Simulation summary

Calculations on CGe$_{3}$Sn$_{2}$ (P3m1) with r²SCAN (remark: without LO-TO splitting) yield a highest-frequency Γ mode without LO–TO splitting of 597 cm-1.
Calculations on CdNaS$_{4}$SnTl (I-4) with GGA-PBEsol (remark: without LO-TO splitting) yield a highest-frequency Γ mode without LO–TO splitting of 344 cm-1.
With r²SCAN, we obtain for AlBaCuSi$_{2}$ (I-4m2) (-0.8% [001] uniaxial strain) (remark: without LO-TO splitting) a highest-frequency Γ mode without LO–TO splitting of 352 cm-1.
Experimentally, Ge0.3Si0.7 (alloy, Fd-3m) has a highest zone-centre phonon of 499 cm⁻¹ (film, Raman). With MACE-MPA-0 (machine-learned potential), we obtain for ordered Ge$_{0.3}$Si$_{0.7}$ (R3m) ((0001) plane strained biaxially by +0.75%) (remark: without LO-TO splitting) a highest-frequency Γ mode without LO–TO splitting of 410 cm-1.
Experimentally, unstrained GeTe (rhombohedral, R3m) has a highest zone-centre phonon of 122 cm⁻¹ (A1 mode, Raman). Calculations on α-GeTe (R3m) (-1% [1-100] uniaxial strain) with GGA-PBEsol (remark: without LO-TO splitting) yield a highest-frequency Γ mode without LO–TO splitting of 123 cm-1.
Calculations on A15 AuTa$_{3}$ ((001) biaxial strain, ε$_{∥}$ = +1%, ε$_{⊥}$ = 0) with r²SCAN (remark: without LO-TO splitting) yield a highest-frequency Γ mode without LO–TO splitting of 222 cm-1.
With GGA-PBEsol, we obtain for TaPd2Cu (I4/mmm) (remark: without LO-TO splitting) a highest-frequency Γ mode without LO–TO splitting of 226 cm-1.
With HSE, we obtain for ordered TaW$_{0.5}$Mo$_{0.5}$ (P4mm) (remark: without LO-TO splitting) a highest-frequency Γ mode without LO–TO splitting of 257 cm-1.